Calculated properties

When VCl₂Br₂ (space group Cm) (external pressure of 3 GPa) is calculated with LDA, the net magnetic moment μ is 0.20 μ_B/atom. We ran r²SCAN on B20 manganese monosilicide and found that its net magnetic moment μ is 0.97 μ_B/atom. Measurements on it find a saturation moment per atom of 0.2 μB (B20, spontaneous moment per Mn; helimagnetic in zero field). We ran PBE+D3(BJ) on Fe₄SeTe₃ (space group P4mm) (-1.5% axial strain in the [100] direction) and found that its net magnetic moment μ is 0.98 μ_B/atom. We ran PBE on HfCoVSi₂ (space group I4̄m2) (lattice fixed to that of HfCoNiSi₂) and found that its net magnetic moment μ is 0.36 μ_B/atom. We ran LDA on HoB2 (space group P6/mmm) (-1% biaxial strain in the (0001) plane) and found that its net magnetic moment μ is 1.39 μ_B/atom. In the lab, unstrained HoB2 (P6/mmm) shows a saturation moment per atom of 3.003 μB (single crystal, 2 K, SQUID magnetization at 5 T along the easy axis). We ran PBE on L12 Fe₃Pt (space group Pm3̄m) (ε_biax = -1.2% in the (001) plane) and found that its net magnetic moment μ is 2.06 μ_B/atom. Experiment gives unstrained Fe3Pt (Cu3Au (L1_2) type, ordered, Pm-3m) a saturation moment per atom of 2.2 μB (extrapolated to 0 K, magnetization). We ran PBE on sodium iridate (space group C2/m) (ε_biax = -1.5% in the (001) plane) and found that its net magnetic moment μ is 0.17 μ_B/atom. When La₃FeAl₂O₉ (space group P4/mmm) (+1.5% axial strain in the [001] direction) is calculated with PBE (remark: doubtful: the k-mesh, or the interpolation on it, may be too coarse), the net magnetic moment μ is 0.16 μ_B/atom. We ran r²SCAN on La3Fe5SiO14 (space group P3) and found that its net magnetic moment μ is 0.22 μ_B/atom. When MnCoNi6 (space group P4/mmm) (+2% uniaxial strain along [001]) is calculated with PBEsol, the net magnetic moment μ is 1.08 μ_B/atom. We ran r²SCAN on Sr₆Mn₃SnO₁₄ (space group Amm2) and found that its net magnetic moment μ is 0.38 μ_B/atom. When TiCl3 (space group P-31m) (on the lattice of ZrCl3) is calculated with vdW-DF-C09, the net magnetic moment μ is 0.25 μ_B/atom. When ZrFe₆Si₆ (space group P6/mmm) is calculated with PBEsol (remark: not the ground state), the net magnetic moment μ is 0.57 μ_B/atom. When Fe₃Rh₃AsP₂ (space group Pm) is calculated with PBE, the net magnetic moment μ is 0.70 μ_B/atom. We ran PBE+U on V₃BiO₄F₆ (space group I4/mmm) and found that its net magnetic moment μ is 0.00 μ_B/atom. We ran PBEsol on a sheet of Hf2VSe6 (+2.4% biaxial strain in its plane) and found that its net magnetic moment μ is 0.13 μ_B/atom. When H₄MnO₂BrCl (space group Cm) (+0.5% axial strain in the [010] direction) is calculated with r²SCAN, the net magnetic moment μ is 0.56 μ_B/atom. When sodium tetrafluoroferrate (space group P2₁/c) is calculated with PBE+U, the net magnetic moment μ is 0.00 μ_B/atom. We ran PBE+U on Rb₂NiC₂O₆ (space group Fdd2) and found that its net magnetic moment μ is 0.00 μ_B/atom. When Fe₃Sn (space group Fm3̄m) is calculated with r2SCAN+rVV10, the net magnetic moment μ is 1.80 μ_B/atom. As measured, Fe3Sn (P63/mmc) has a saturation moment per atom of 1.7 μB (single crystal, 2 K, SQUID magnetometry). When Fe3Mn6GeSi2 (space group P-3m1) is calculated with LAK, the net magnetic moment μ is 1.99 μ_B/atom. When an ultrathin sheet of CdMnCl₄ is calculated with HSE06, the net magnetic moment μ is 0.83 μ_B/atom. When Na₂Mn₃SbO₈ (space group P31c) is calculated with PBE+U, the net magnetic moment μ is 0.86 μ_B/atom. When FeCo₂Pt₃Ni₂ (space group P4mm) is calculated with PBE, the net magnetic moment μ is 1.06 μ_B/atom.